Within SOGGA, ordered Sr$_{0.5}$Ca$_{0.5}$ZnCl$_4$ in I$\bar{4}$, #82 is found to have a mean atomic volume of 23.5 Å^3/atom.
Within PET-OMat-S (machine-learned potential), WNb$_2$CN$_2$ in Amm2, #38 is found to have a mean atomic volume of 11.0 Å^3/atom.
MoN$_2$ (molybdenum dinitride) in P$\bar{6}$m2, #187 (+2.25% (0001) biaxial strain) was studied in DFT (r2SCAN), where its total energy per atom referenced to zero strain equals 18.83 meV per atom and its half-trace of the in-plane stress tensor (compression negative) equals 13.79 GPa.
MgMoO$_4$ (magnesium molybdate) in I4$_1$/amd, #141 was studied in MS1, where its theoretical E$_{gap}$ equals 4.01 eV. Measurements on MgMoO4 (C2/m) find an optical gap of 4.97 eV (the energy at which the edge's Urbach tails converge, from 100 to 500 K, by optical absorption, on a single crystal).